Calculated properties

Task: estimate the DFT (r2SCAN) result for AuAsO2 [P21/m] (+1.6% biaxial strain in the (001) plane) (remark: doubtful: this method may have relaxed the cell to another structure than the given one; without LO-TO splitting).
Answer: ω_max(Γ) 726 1/cm

Q: What does DFT (PBEsol) give for tantalum zirconium titanium nitride (Ta₂ZrTiN₄) [No. 65]?
A: The formation energy is -1.53 eV/atom.

Task: estimate the DFT (r2SCAN) result for mercury zinc sulfide (HgZnS₂) [No. 8].
Answer: computed band gap Eg 0.90 eV

Q: What does PET-OMat-S+D3(BJ) (machine-learned potential) give for defect stannite ZnGa₂S₄?
A: The formation energy is -0.83 eV/atom.

Q: What does DFT (PBEsol) give for Zr2SiSb3 [P-4m2]?
A: The basal-plane ρλ is 19.99 10⁻¹⁶ Ω m², the out-of-plane (c-axis) ρλ product is 89.56 10⁻¹⁶ Ω m², the Poisson's ratio νH in the Hill approximation is 0.231, the vL (polycrystal) is 5.158 km/s, the speed of sound (shear waves, polycrystal) is 3.051 km/s and the Debye temperature derived from elastic moduli is 361.9 K.

Q: What does r2SCAN+D3(BJ)-ATM give for 211 MAX phase V₂AlC?
A: The atomic volume is 11.7 Å³/atom.

Task: estimate the SCAN result for TaMo₂W₃ intermetallic [No. 123].
Answer: formation energy -0.06 eV/atom

Task: estimate the SCAN+rVV10 result for CdZn2S3 [P3m1] (at 1.5 GPa).
Answer: atomic volume 20.6 Å³/atom

Q: What does PET-OMat-S (machine-learned potential) give for indium gallium aluminum nitride (InGa₃Al₂N₆) [No. 156]?
A: The atomic volume is 12.0 Å³/atom.

Q: What does hybrid DFT (HSE06) give for Y₂Ni₂Sn intermetallic [No. 71]?
A: The average DOS within approximately ±0.2 eV of the Fermi level is 0.425 states/eV per atom.

Task: estimate the PBE0-1/3 result for Li1 N1 Se1 Th1 [No. 166].
Answer: computed band gap Eg 4.07 eV

Task: estimate the DFT (r2SCAN) result for In3Al2N4As [R3m] (-3% biaxial strain in the (10-10) plane).
Answer: computed band gap Eg 0.00 eV

Q: What does r2SCAN+rVV10 give for Nb1 O4 Sb1 [No. 88]?
A: The atomic volume is 12.5 Å³/atom.
When Nb1 O4 Sb1 (Pna21) is measured, the volume is 13.47 Å³/atom (diffraction).

Q: What does optB88-vdW give for zirconium platinum silicide (ZrPt₆Si₄) [No. 187]?
A: The formation energy is -0.69 eV/atom.

Task: estimate the AM05 result for I1 Li1 Pb1 Se1 [No. 160].
Answer: computed minimum direct energy gap 1.871 eV

Task: estimate the PET-OMat-S (machine-learned potential) result for YCu4Al2 [I4/mmm].
Answer: single-crystal elastic constant C44 50.05 GPa, Poisson's ratio νH in the Hill approximation 0.278, vL (polycrystal) 5.348 km/s, speed of sound (shear waves, polycrystal) 2.967 km/s and Debye temperature derived from elastic moduli 398.9 K